Computed values

In2Ga2Al3As7 [R3m]
functional: GFN1-xTB (tight binding)
mean atomic volume: 23 Å³ per atom

Fe3Pt2Pd [Imma], AFM, alternating (110) planes
functional: r2SCAN meta-GGA
mean atomic volume: 14 Å³ per atom

Sc3AlO [Pm-3m]
functional: DFT (PBEsol)
mean atomic volume: 16 Å³ per atom

Y3FeMg5 [P-62m]
functional: HISS
remark: not the ground state
mean atomic volume: 26 Å³ per atom

Rh3MnAs4 [Pm]
functional: MS-PBEl
remark: doubtful
mean atomic volume: 15 Å³ per atom

C2N4O4S3 [C2/c], at 1.5 gigapascals
functional: PET-OMAD-S+D3(BJ) (machine-learned potential)
mean atomic volume: 13 Å³ per atom
measured: C2N4O4S3 (C2/c) at ambient pressure: volume 15.61 Å³/atom (293 K, diffraction)

MgHf2Pt4Zn [R-3m], +2.4% [0001] uniaxial strain
functional: HSE06 hybrid DFT
mean atomic volume: 17 Å³ per atom

In4NP2As [Pm], -3% biaxial strain in the (100) plane
functional: DFT (PBEsol)
mean atomic volume: 22 Å³ per atom

Pb7S3Se3Te [R3m], +2% isotropic strain within the (0001) plane
functional: r2SCAN meta-GGA
mean atomic volume: 29 Å³ per atom

BaMg2Au2 [I4/mmm], -0.75% [001] uniaxial strain
functional: r2SCAN meta-GGA
mean atomic volume: 25 Å³ per atom

Mn4NiIr3 [I4/mmm]
functional: DFT (PBEsol)
mean atomic volume: 13 Å³ per atom

AgAlSiTe4 [I-4], +0.8% [001] uniaxial strain
functional: r2SCAN meta-GGA
mean atomic volume: 31 Å³ per atom

Ce2Co2SiGeH2 [P4mm]
functional: SevenNet-l3i5 (machine-learned potential)
mean atomic volume: 15 Å³ per atom

Bi2TeO6 [Cmce], -3% isotropic strain within the (100) plane
functional: DFT (PBEsol)
mean atomic volume: 13 Å³ per atom

Ca2MnO3 [Immm], +3.6% [010] uniaxial strain
functional: rigid-ion Morse (force field)
mean atomic volume: 13 Å³ per atom

TaCo4Al5 [P4/mmm], +1% isotropic strain within the (001) plane
functional: HISS
mean atomic volume: 12 Å³ per atom

Ga2Al4P5As [P3m1], -4.5% isotropic strain within the (0001) plane
functional: DFT (PBEsol)
mean atomic volume: 19 Å³ per atom

phosphorus [P2/m]
functional: BEEF-vdW
mean atomic volume: 21 Å³ per atom
measured: P (Cmce): volume 19.03 Å³/atom (293 K, diffraction)

Mo3Rh [Pm-3n], +1.5% isotropic strain within the (110) plane
functional: BEEF-vdW
mean atomic volume: 16 Å³ per atom

In4Al3N7 [R3m]
functional: HSE06 hybrid DFT
mean atomic volume: 11 Å³ per atom

C8H8Sb2Se2 [C2/c], at 3 gigapascals
functional: rVV10
mean atomic volume: 12 Å³ per atom

In3Ga3PAs5 [R3], -0.5% uniaxial strain along [0001]
functional: vdW-DF2
mean atomic volume: 29 Å³ per atom

Co4Ni4N [I4/mmm], +1.2% uniaxial strain along [001]
functional: SevenNet-l3i5 (machine-learned potential)
mean atomic volume: 10 Å³ per atom

GdRu2Si2 [I4/mmm]
functional: HSE06 hybrid DFT
mean atomic volume: 17 Å³ per atom

FeCo4Ni8 [C2/m]
functional: DFT (PBEsol)
mean atomic volume: 10 Å³ per atom

CoPdN3 [R3c]
functional: r2SCAN meta-GGA
mean atomic volume: 10 Å³ per atom

NbWZr2S8 [P3m1]
functional: r²SCAN+D3(BJ)
mean atomic volume: 21 Å³ per atom

InGa6N4As3 [R3m], +0.5% isotropic strain within the (0001) plane
functional: r2SCAN meta-GGA
mean atomic volume: 17 Å³ per atom

NiPdIn2 [Pmm2], +1% isotropic strain within the (001) plane
functional: DFT (PBEsol)
mean atomic volume: 16 Å³ per atom

Ga2Al4N3P3 [Cm], -2% isotropic strain within the (100) plane
functional: HSE06 hybrid DFT
mean atomic volume: 15 Å³ per atom

InBiO4 [Cmcm]
functional: r2SCAN meta-GGA
mean atomic volume: 15 Å³ per atom

beta-NbPt3, at 15 gigapascals
functional: r2SCAN meta-GGA
mean atomic volume: 15 Å³ per atom
measured: NbPt3 (P21/m) at ambient pressure: volume 15.35 Å³/atom (diffraction)